Computed values

When orthorhombic NbCrO4 (space group Cmmm, #65) ([010] axis strained uniaxially by +2.25%) is calculated with DFT-PBE, the calculated band gap is 0.00 eV. In the lab, unstrained NbCrO4 (alloy, P42/mnm) shows a band gap of 2.39 eV (UV-vis diffuse reflectance).

When hexagonal HfSiC2 (space group P6_3mc, #186) is calculated with DFT-PBEsol, the calculated band gap is 0.84 eV.

When orthorhombic NiPt2Fe (space group Pmmm, #47) is calculated with optB88-vdW, the magnetic moment is 1.04 μB/atom.

We ran DFT-r2SCAN on rhombohedral CuSbTeSe (space group R3m, #160) and found that its formation energy is -0.10 eV/atom.

We ran HSEsol on orthorhombic SnGeO4 (space group Pmn2_1, #31) ([100] axis strained uniaxially by +1.5%) and found that its calculated band gap is 2.28 eV.

We ran HSE06@PBE on spinel Al2CdO4 ([001] axis strained uniaxially by +0.8%) and found that its calculated smallest direct gap is 4.391 eV.

We ran DFT-PBE on tetragonal WN (space group I4/mmm, #139) (+2.4% biaxial strain in (001), no Poisson relaxation) and found that its density of states within about 0.2 eV of the Fermi level is 0.548 states/eV per atom and its mean in-plane stress, positive in tension is 15.94 GPa.

When rutile-type WO2 is calculated with revPBE, the volume is 11.4 Å³/atom. Experimentally, WO2 (P21/c) has a volume of 11.09 Å³/atom (diffraction).

We ran revPBE on tetragonal NbHf3O8 (space group I-42m, #121) (remark: without LO-TO splitting) and found that its highest zone-center phonon is 681 cm-1.

When rhombohedral NbBGe2 (space group R3m, #160) is calculated with PET-OMat-S (machine-learned potential), the lowest optical phonon at the zone centre (negative if imaginary) is 61.76 cm⁻¹.

When orthorhombic NiPdSi2 (space group Pmn2_1, #31) (ε = +1% along [001], all other strain components zero) is calculated with MACE-MPA-0 (machine-learned potential), the energy relative to the unstrained cell is 1.014 meV/atom and the uniaxial stress, positive in tension is 2.382 GPa.

We ran HSE06@PBE on W2SeTe3 (space group P3m1) (at 1.5 GPa) and found that its calculated band gap is 0.95 eV.

When rhombohedral Ni4Sb3S5 (space group R3, #146) is calculated with SCAN (remark: doubtful: it includes the strain energy of another functional's geometry), the formation energy is -0.31 eV/atom.

We ran DFT-PBE on TiCo2Hg (space group Fm-3m) and found that its volume is 14.0 Å³/atom.

We ran r2SCAN+D3(BJ) on zinc-blende BP (space group F-43m) and found that its volume is 11.5 Å³/atom. When it is measured, the volume is 11.77 Å³/atom (diffraction).

We ran PBE+D3(BJ) on trigonal Hf5S8Se2 (space group P-3m1, #164) and found that its density is 6.560 g/cm³, its mean distance to the nearest neighbour is 2.553 Å, its lattice constant a is 3.622 Å, its lattice constant c is 29.11 Å and its mean distance from the Hf site to its 6 nearest neighbours is 2.562 Å.